Calculated properties

formula	space group	case	method	remark	result	measured
Sc2TiZn3 intermetallic	Cmmm	-	r²SCAN	-	net magnetic moment 0.2 μB/atom	-
HfTiZr2S6Se2	Cm	-	r²SCAN	doubtful: it includes the strain energy of another functional's geometry	formation energy -1.7 eV/atom	-
tantalum oxide TaO	R-3m	-	vdW-DF3-opt1	-	lowest optical phonon at the zone centre (negative if imaginary) 178.5 cm⁻¹	-
delafossite AgInO2	R-3m	+1.2% uniaxial strain along [1-100]	HSE06	-	mean transverse strain -0.292 %	-
cerium tin oxide CeSnO4	P4/mmm	biaxially strained by -3% in the (001) plane	rev-vdW-DF2	-	lowest optical phonon at the zone centre (negative if imaginary) -279.8 cm⁻¹	-
AlB2N3	I-4m2	P = 4.5 GPa	PBEsol0	-	computed band gap 5.2 eV	-
InAl3P2SbAs	Amm2	-	LDA	-	formation energy -0.3 eV/atom	-
NiTe	R-3m	-1% uniaxial strain along [1-100]	HSE06+D3(BJ)	-	density of states within about 0.2 eV of the Fermi level 0.470 states/eV per atom; mean Fermi velocity 7.246 10⁵ m/s; energy relative to the unstrained cell 0.070 meV/atom; uniaxial stress, positive in tension -0.322 GPa	-
lanthanum cobalt nickel oxide La2CoNiO6	R-3	-	HSEsol	-	computed band gap 1.7 eV	-
CoIn intermetallic	Pm-3m	-	PBEsol+SOC	-	net magnetic moment 0.2 μB/atom	-
cesium sulfide Cs2S	Fm-3m	-	PET-OMat-S+D3(BJ) (machine-learned potential)	-	formation energy -1.1 eV/atom	Cs2S (Pnma): formation enthalpy = -359.8 kJ/mol (298.15 K, National Bureau of Standards evaluated thermochemical table)
AgAlSiO4	I-4	-	DSH	-	computed smallest direct gap 6.834 eV	-
FrCsTiCl6	F-43m	-	DD-r2SCANH	-	computed band gap 5.3 eV	-
SrTiPt2Sn intermetallic	I-4m2	-	vdW-DF3-opt1	-	formation energy -0.8 eV/atom	-
BaSr3Ni4Si4	I4mm	+1.5% biaxial strain in the (100) plane	PBEsol	-	density of states within about 0.4 eV of the Fermi level 0.696 states/eV per atom; energy relative to the unstrained cell 1.919 meV/atom; mean in-plane stress, positive in tension 0.868 GPa	-
Ga4Se2Te3S	P1	-	PET-OMat-S (machine-learned potential)	-	bulk modulus 23 GPa	-
RbInS2	I4/mcm	-	AM05	-	hole mass (harmonic mean over directions) 0.791 m_e	-
PbCd3Se2S2	C2	+3% shear deformation between [001] and [010]	B3LYP	-	computed smallest direct gap 3.056 eV	-
In4GaPAs4	Imm2	uniaxial strain ε = -2.4% along [010]	BEEF-vdW	-	lowest optical phonon at the zone centre (negative if imaginary) 42.62 cm⁻¹	-
MoNi intermetallic	P4/nmm	-	AM05	-	lowest optical phonon at the zone centre (negative if imaginary) 37.85 cm⁻¹	-
lanthanum aluminum tungsten oxide LaAlWO6	P312	-	PBEsol	-	bulk modulus 149 GPa	-
NaBC	P63/mmc	-	PBEsol	-	volume 9 Å³/atom	-
alpha-As2Te3	C2/m	-	DD-r2SCANH	-	computed smallest direct gap 0.705 eV	band gap = 1.0 eV (298 K)
NaInF2Cl2	P4/mmm	-	HSE06	-	computed smallest direct gap 4.844 eV; median energy of the optical transitions 11.25 eV	-